compound  space group  system  functional  computed band gap [eV]  lab value
AgBaSn  No. 198  (0 0 1) surface, d_slab = 7.3 Å  hybrid DFT (HSE06)  0.33  -
BaPt₂Zn₄  No. 136  (1 0 0) surface, d_slab = 7.9 Å  hybrid DFT (HSE06)  0.00  -
Hf₂InZn  No. 123  -  HISS  0.00  -
TiRu2Si  Fm-3m  (110) surface, 18.9 Å film  HISS  0.00  bulk TiRu2Si (Fm-3m): band gap = 0.24 eV (polycrystal)
Cu₂MgS₄Si  No. 121  (1 0 0) surface, d_slab = 5.4 Å  DFT (r2SCAN)  1.54  bulk Cu2MgS4Si (orthorhombic, Pmn21): band gap = 3.2 eV
Sc₅Se₅Si  No. 12  -  DFT-PBEsol  0.00  -
Al₂As₃In₃P₂  No. 44  (1 0 0) surface, d_slab = 4.1 Å  hybrid DFT (HSE06)  2.34  -
Ga₂PSb  No. 156  (112̄0) surface, d_slab = 4.1 Å  HSE12+SOC  2.38  -
Cu3ScIn2O6  C2/m  -  DFT (LDA)  1.14  -
Co3PtNi3  P63/m  (0001) surface, 8.2 Å film  hybrid DFT (HSE06)  0.00  -
InSn  P-6m2  (11-20) surface, 14.6 Å film  HSE12  0.00  bulk InSn (phase not stated): band gap = 0 eV (a metal, no gap)
Ga₃N₂P  No. 44  (1 0 0) surface, d_slab = 6.8 Å  hybrid DFT (HSE06)  2.54  -
CuRh₄Zr₅  No. 123  (1 1 0) surface, d_slab = 7.0 Å  DFT (r2SCAN)  0.00  -
Ge₂Nb₂Ta  No. 127  (1 0 1) surface, d_slab = 9.4 Å  hybrid DFT (HSE06)  0.00  -
Cs₂PbSn₂Te₄  No. 12  (0 1 0) surface, d_slab = 4.4 Å  HSE03  1.23  -
Cs₄HITe  No. 107  -  hybrid DFT (HSE06)  2.95  -
GaAl2PSb2  Imm2  -  MS1  0.83  -
BIr₆Zr₂  No. 225  (1 1 1) surface, d_slab = 9.3 Å  HSEsol  0.00  -
CoRh₂  -  (0001) surface slab, ~13 Å thick ({111} of the parent cubic lattice), outermost Rh replaced by Ru  DFT (r2SCAN)  0.00  -
CoNi₅  No. 123  (1 0 1) surface, d_slab = 4.8 Å  PBEsol+DMFT  0.00  -
Cs2GeCl4Br2  I4/mmm  (100) surface, 11.1 Å film  hybrid DFT (HSE06)  3.14  -
Ir₃MgZr₂  No. 123  -  hybrid DFT (HSE06)  0.00  -
ScTeY  No. 129  -  hybrid DFT (HSE06)  0.00  -
In₂Ru  No. 123  -  DFT-PBEsol  0.00  -